crystal  symmetry  system  method  remark  result  experiment
LuPtSn2  P4/mmm  -  DFT (PBEsol)  -  cell volume per atom 20.5 Å³/atom  -
2H-SnS2  P-3m1  -3% uniaxial strain along [11-20]  PBE+rVV10L  -  cell volume per atom 23.3 Å³/atom  -
Co4Ni3Cu  Pmmm  -  AM05  -  DOS within ~0.2 eV of EF 1.190 states/eV per atom; spin polarisation near the Fermi level -72.24 %; max. atomic spin moment ms 1.608 μB  -
NaNbCl6  -  atomically thin sheet  HSE06@PBE  -  calculated VBM–CBM gap 4.00 eV  -
InGa2Al5N8  P-42m  -  r2SCAN meta-GGA  -  electron effective mass m* 0.25 m_e  -
TiPtSi2  Pmmm  -  DFT (PBEsol)  -  polycrystalline transverse sound velocity 2.204 km s⁻¹; elastic-constant Debye temperature TD 308.1 K  -
sulvanite-type Cu3TaSe4  P-43m  -  r2SCAN meta-GGA  -  cell volume per atom 22.7 Å³/atom  -
KTiOSe  Pmm2  -  DFT (PBEsol)  -  DOS within ~0.2 eV of EF 0.528 states/eV per atom; ⟨vF⟩ 1.960 10⁵ m/s; spin polarisation near the Fermi level 95.40 %; max. atomic spin moment ms 0.570 μB  -
YTaP2Cl2  R-3m  at 6 GPa  HSE03  -  calculated VBM–CBM gap 0.00 eV  -
ordered W0.5Mo0.5N  R3  +2.4% (11-20) biaxial strain  DFT (PBEsol)  -  DOS within ~0.4 eV of EF 0.486 states/eV per atom; mean in-plane stress (negative in compression) 17.66 GPa  -
Li2CuTeS3I  Cm  +2% (010) biaxial strain, out-of-plane dimension fixed  DFT (PBE)  -  calculated minimum direct band gap 1.166 eV  -
Sn5S4Te  I4/m  -  SevenNet-l3i5 (machine-learned potential)  without LO-TO splitting  ω_max(Γ) 178 cm-1  -
zinc-blende GaAs  F-43m  -  TPSS  without LO-TO splitting  ω_max(Γ) 254 cm-1  highest zone-centre phonon = 267.5 cm⁻¹ (zone-centre TO phonon)
ZrTi2Ni9  R-3m  -  DFT (PBE)  -  unit cell dimension a 5.162 angstrom; lattice parameter c 18.95 angstrom  -
Pb2TiSnO6  I4mm  -  DFT (PBEsol)  -  softest optical mode frequency at q = 0 (negative if unstable) -68.86 cm-1; mean high-frequency relative permittivity 6.838; isotropically averaged refractive index n(λ → ∞) 2.615; linear birefringence (e-ray index minus o-ray index) -0.037  -
PbCdSeTe  R3m  -  r2SCAN meta-GGA  -  softest optical mode frequency at q = 0 (negative if unstable) 45.11 cm-1  -